Computed values

Q: What does PW91 give for the (100) surface of beta-Ga2O3 (space group C2/m) (6.1 Å film)?
A: The ionization potential is 7.13 eV.

Task: estimate the LDA result for the (1 1 0) surface of B1 strontia (d_slab = 3.6 Å).
Answer: ionization potential 3.55 eV

Q: What does PBEsol give for the (010) surface of thenardite (Na2SO4) (space group Fddd) (4.9 Å film)?
A: The ionization potential is 6.40 eV.

Task: estimate the rev-vdW-DF2 result for a two-dimensional crystal of BrGePPb (space group Pmn2_1) (1-layer slab).
Answer: ionization potential 5.40 eV

Task: estimate the PBEsol+D3(BJ) result for the (11-20) surface of AlAs2B (space group R3m) (d_slab = 13.0 Å).
Answer: ionization potential 4.67 eV

Task: estimate the PBE+D3 result for the (0 1 0) surface of BaSSe (space group Cc) (d_slab = 9.9 Å).
Answer: ionization potential 4.36 eV

Task: estimate the PBEsol result for the (1 0 0) surface of Co2NbS2Sb (space group Pmn2_1) (d_slab = 3.6 Å).
Answer: ionization potential 4.81 eV

Q: What does PBEsol give for a sheet of Hf3Se2S4?
A: The ionization potential is 5.98 eV.

Task: estimate the r²SCAN result for the (11-20) surface of AlGaSb2 (space group R3m) (d_slab = 6.6 Å).
Answer: ionization potential 4.97 eV

Q: What does HSE06 give for the (11-20) surface of AlGa2P2Sb (space group P3m1) (d_slab = 6.1 Å)?
A: The ionization potential is 5.58 eV.

Task: estimate the optB88-vdW result for a two-dimensional crystal of Ge2SSe (space group P2_1/m) (3-layer).
Answer: ionization potential 4.91 eV
Experiment gives Ge2SSe (alloy, Pnma) an ionisation energy of 5.6 eV (XPS).

Q: What does PBE give for the (11-20) surface of w-BN (space group P63mc) (5.1 Å film)?
A: The ionization potential is 6.56 eV.

Q: What does PBEsol give for the (10-10) surface of HgZnS2 (space group P63mc) (10.2 Å film)?
A: The ionization potential is 5.49 eV.

Q: What does r²SCAN give for the (11-20) surface of MgTe2Zn (space group P3m1) (d_slab = 4.4 Å)?
A: The ionization potential is 6.09 eV.

Task: estimate the revPBE+D3(BJ) result for a thin film exposing the (010) face of strontium dichloride (approximately 13 Å thick, with Br on the outermost Cl sites).
Answer: ionization potential 7.09 eV

Q: What does PBEsol give for the (1 1 0) surface of rock-salt yttrium mononitride (space group Fm-3m) (d_slab = 10.3 Å)?
A: The ionization potential is 2.88 eV.

Task: estimate the PBEsol result for the (11-20) surface of Na3I2Br (space group P-6m2) (6.5 Å film).
Answer: ionization potential 5.91 eV

Q: What does PBE0@PBE give for a sheet of Ge2Bi2Se5 (space group P-3m1) (2 layers)?
A: The ionization potential is 5.84 eV.

Task: estimate the PBEsol result for a thin film exposing the (11-20) face of CSeY2 (thickness: approx. 7 Å, indexing: ordered cell, substitution: S for outermost Se).
Answer: ionization potential 3.22 eV

Q: What does r²SCAN give for the (001) surface of Al4GeO8 (space group C2/m) (15.2 Å film)?
A: The ionization potential is 6.87 eV.

Q: What does r²SCAN give for the (1 0 0) surface of Ca3H2I4 (space group I4/mmm) (d_slab = 4.5 Å)?
A: The ionization potential is 6.51 eV.

Q: What does PBE give for the (0 1 0) surface of Sb4Se3Te3 (space group C2/m) (d_slab = 8.3 Å)?
A: The ionization potential is 4.94 eV.

Q: What does PBE+D3(BJ) give for a sheet of W3S4Se2 (space group Cm) (2 layers) (remark: doubtful)?
A: The ionization potential is 4.62 eV.

Task: estimate the PBE result for the (11-20) surface of bismuth antimonide (space group R3m) (d_slab = 11.1 Å).
Answer: ionization potential 4.22 eV

Task: estimate the r²SCAN result for the (0 0 1) surface of rock-salt tin monotelluride (d_slab = 18.9 Å).
Answer: ionization potential 4.03 eV

Task: estimate the LDA result for a two-dimensional crystal of MoSSe3W (space group Pmn2_1) (1-layer slab) (remark: doubtful).
Answer: ionization potential 5.44 eV

Task: estimate the HSEsol result for the (11-20) surface of InGaBP3 (space group P3m1) (5.6 Å film).
Answer: ionization potential 5.41 eV

Task: estimate the PBEsol result for the (0 0 1) surface of BRbSe3 (space group P2_1/c) (d_slab = 11.9 Å).
Answer: ionization potential 4.70 eV

Q: What does PBE give for the (11-20) surface of 2H-SiC (space group P63mc) (7.7 Å film, hydrogen-capped)?
A: The ionization potential is 5.17 eV.

Q: What does LDA give for a sheet of CaHBr (space group P4/nmm) (2 layers)?
A: The ionization potential is 6.86 eV.

Q: What does PBE give for the (11-20) surface of AlGa2Sb3 (space group P3m1) (d_slab = 8.8 Å)?
A: The ionization potential is 4.64 eV.

Q: What does PBE give for the (010) surface of In3Ga2As5 (space group Cm) (6.4 Å film)?
A: The ionization potential is 4.93 eV.